Computed values

r²SCAN predicts that orthorhombic Ti₂Au₂AgNaO₆ (Cmcm) has a modulus of elasticity in shear of 45 GPa and a Young's modulus of elasticity of 121 GPa.
HSE06+D3 predicts that monoclinic Hg₂SO₃F₄ (P2₁) has a computed Eg^dir of 2.82 eV, a computed fundamental gap including spin–orbit effects of 2.60 eV, a crystallographic density Dx of 6.71 g cm⁻³ and an energy above the lowest-energy combination of other phases of 22 meV/atom.
GGA-PBEsol predicts that Zr4C2PCl2 (P63/mmc) has a ΔEf of -1.42 eV per atom.
r²SCAN predicts that a (310) slab of tetragonal ThGaY₄S₄ (I4/m) (remark: on (310), N next to Th, H to Ga and Th) has a r²SCAN barrier height ΔE‡ for dissociating adsorbed NH₃ of 0.89 eV and a r2SCAN transition-state energy for NH₃ dissociation of -0.08 eV.
GGA-PBEsol gives a (321) slab of tetragonal W₄VGe₂Si (I4/mcm) a surface formation energy of 2.31 J m-2.
r²SCAN predicts that orthorhombic OsRu₂Zr₃B₃ (Pmma) has a crystallographic density Dx of 9.69 g cm⁻³, an energy above the lowest-energy combination of other phases of 45 meV/atom, an atomisation energy per atom of 7.01 eV per atom and a density of states at the Fermi level of 0.27 per eV per atom.
r²SCAN predicts that trigonal Mg₂Sc₆B₈F (P3m1) has a crystallographic density Dx of 3.19 g cm⁻³, an energy above the lowest-energy combination of other phases of 38 meV/atom, an atomisation energy per atom of 5.53 eV per atom and a density of states at the Fermi level of 0.41 per eV per atom.
RPA, on RPBE's structures gives a (211) slab of orthorhombic Pd₂Ca₂Sb (Immm) (sites: 2) a RPA adsorption energy of H of -0.62 eV, a CO adsorption energy (RPA) of -0.64 eV and an atomic hydrogen adsorption energy minus CO adsorption energy within the random-phase approximation (RPA) of 0.02 eV.
r²SCAN+rVV10 predicts that monoclinic MoWO₆ (P2₁/m) has a modulus of elasticity in shear of 55 GPa and a Young's modulus of elasticity of 130 GPa.
r²SCAN+rVV10 predicts that trigonal PuS₂ (P-3m1) has a ΔEf of -1.67 eV per atom.
r²SCAN gives Li2MgTi3O8 (P213) a modulus of elasticity in shear of 65 GPa and a Young's modulus of elasticity of 166 GPa.
r²SCAN gives orthorhombic Mn₂B (Fddd) a volume per atom of 9.2 Å^3/atom. Measurements on Mn2B (I4/mcm) find a volume of 9.29 Å³/atom (diffraction).
r²SCAN gives monoclinic Ir₄Sc₁₆Ba₁₅O₄₅ (C2/m) a modulus of elasticity in shear of 71 GPa and a Young's modulus of elasticity of 181 GPa.
r²SCAN+U+rVV10 predicts that NaNi2GaO6 (Pmm2) has a volume per atom of 11.4 Å^3/atom.
HSE gives rhombohedral NaSbTe₂ (R-3m) a computed Eg^dir of 1.45 eV and a computed fundamental gap including spin–orbit effects of 0.97 eV. When NaSbTe2 (alloy, Fm-3m) is measured, the band gap is 0.47 eV.
r²SCAN predicts that NaSrInO3 (C2/m) has a ΔEf of -2.21 eV per atom.
r²SCAN+rVV10 gives Si2BC2P (Cmc21) a modulus of elasticity in shear of 190 GPa and a Young's modulus of elasticity of 435 GPa.
r²SCAN gives a (100) slab of monoclinic Nb₈Al₇MnO₃₁F (Cm) (remark: may be polar) a surface formation energy of 0.91 J m-2.
r²SCAN+rVV10 gives the (001) surface of Cs4Ag2VAsTe8 (P-1) an IP of 4.27 eV.
r²SCAN predicts that CaPtSiO5 (P-1) has a volume per atom of 11.6 Å^3/atom.
HSE predicts that hexagonal Zr₂Gd₆LaNaN₁₀ (P-6m2) has a computed E_gap of 0.69 eV.
r²SCAN gives cubic BaGe₂ (P4₃32) (elements: metals) a minimum swap energy ΔE_swap over pairs of unlike atoms of 3.37 eV.
r²SCAN gives orthorhombic Mo₃ScB₈ (Fmmm) a volume per atom of 8.9 Å^3/atom.
r²SCAN gives a (110) slab of cubic Al₂Ti₆O (Fm-3m) a surface formation energy of 2.29 J m-2.